First-principles data

Q: What does DFT-HSE06 give for WSeBr2I2 [P1]?
A: The calculated energy band gap is 1.33 eV.

Task: estimate the DFT (LDA) result for CuCo3Ti2 [#166].
Answer: N(E) within ~0.2 eV of EF 1.620 states/eV per atom, spin polarization around the Fermi energy -36.14 % and largest on-site spin moment 0.636 μ_B

Task: estimate the DFT-r2SCAN result for TlKO [#12] (uniaxially strained by +1.6% along [100]).
Answer: average volume per atom 23.7 Å3/atom
Experiment gives unstrained TlKO (C2/m) a volume of 23.41 Å³/atom (diffraction).

Task: estimate the DFT-HSE06 result for Zn6NbZr [#65] (Cmmm atomic arrangement) (remark: doubtful: it includes the strain energy of another functional's geometry).
Answer: E − E(P4/mmm ordering) -0.055 meV/atom